Calculated properties

At the r2SCAN meta-GGA level, LaUAs2 in P4/mmm shows a volume of 27.6 Å³ per atom. According to PET-MAD-S 1.6 (machine-learned potential), ZrAuIn in F-43m has a volume of 22.5 Å³ per atom. According to GGA-PBEsol, MnCoPt6Pd2Ni2 in Pm has a volume of 13.8 Å³ per atom. According to r2SCAN meta-GGA, CoNi3 in R-3m has a volume of 10.6 Å³ per atom. According to r2SCAN meta-GGA, Sc4SbTe3 in Cmmm has a volume of 25.6 Å³ per atom. At the SevenNet-l3i5 (machine-learned potential) level, Ag2CuAu3I8 in C2 shows a volume of 40.0 Å³ per atom. At the r2SCAN meta-GGA level, La2RuCo3 in P63/mmc shows a volume of 16.5 Å³ per atom. At the EAM (force field) level, purple plague (AuAl2) in Fm-3m shows a volume of 19.9 Å³ per atom. As measured, it has a volume of 18.00 Å³/atom (diffraction). At the r2SCAN meta-GGA level, LiYPtGe in F-43m shows a volume of 17.2 Å³ per atom. According to PET-OMat-S (machine-learned potential), GeSiO4 in Cmmm has a volume of 8.9 Å³ per atom. According to Stillinger-Weber (force field), Hg4Zn2Se3Te3 in Cm has a volume of 28.8 Å³ per atom. At the r2SCAN meta-GGA level, Hg4ZnSe2Te3 in R3m shows a volume of 31.7 Å³ per atom. According to SevenNet-l3i5 (machine-learned potential), Sc4IrCu2In in C2/m has a volume of 18.7 Å³ per atom. According to r2SCAN meta-GGA, MnZnGa4O8 in F-43m has a volume of 10.6 Å³ per atom. At the r2SCAN meta-GGA level, Zn2In2PNO2 in Pm shows a volume of 15.7 Å³ per atom. At the r2SCAN meta-GGA level, SnGeC2 in Amm2 shows a volume of 19.4 Å³ per atom. According to rSCAN, CdIn2GeN4 in I-42m has a volume of 14.3 Å³ per atom. At the r²SCAN+D3(BJ) level, Ta4SeS7 in R3m shows a volume of 20.1 Å³ per atom. At the r²SCAN+D3(BJ) level, VMo11 in Immm shows a volume of 15.2 Å³ per atom. According to PET-MAD-S 1.6 (machine-learned potential), Al3GaSb3As in R3m has a volume of 27.7 Å³ per atom. According to r2SCAN meta-GGA, Lu2ZrO5 in Cmcm has a volume of 14.9 Å³ per atom. At the PET-OMat-S (machine-learned potential) level, Y3Ga2Ge2 in C2/m shows a volume of 22.4 Å³ per atom. At the GGA-PBEsol level, LuPO4 in P4/nbm shows a volume of 10.4 Å³ per atom. As measured, LuPO4 (I41/amd) has a volume of 11.40 Å³/atom (diffraction). At the GGA-PBEsol level, La5PtZn4 in P4/mmm shows a volume of 24.8 Å³ per atom. According to GGA-PBEsol, Cs2Te3 in Cmc21 has a volume of 42.6 Å³ per atom. According to GGA-PBEsol, Ag2TeS2Se in Cmc21 has a volume of 25.4 Å³ per atom. At the r2SCAN meta-GGA level, TaPd2 in I4/mmm shows a volume of 15.8 Å³ per atom. Experiment gives TaPd2 (Immm) a volume of 15.36 Å³/atom (diffraction). At the MACE-MPA-0 (machine-learned potential) level, CaH4O2BrCl in Cm shows a volume of 18.5 Å³ per atom. At the r2SCAN meta-GGA level, IrPt2Al4 in C2/m shows a volume of 15.2 Å³ per atom. At the r2SCAN meta-GGA level, Ba2MgF6 in I4/mmm shows a volume of 14.7 Å³ per atom. At the GGA-PBEsol level, EuIn2 in Imma shows a volume of 26.7 Å³ per atom. When EuIn2 (P63/mmc) is measured, the volume is 28.11 Å³/atom (diffraction). At the SevenNet-0 (machine-learned potential) level, Cs2CuMnCl6 in I4/mmm shows a volume of 28.6 Å³ per atom.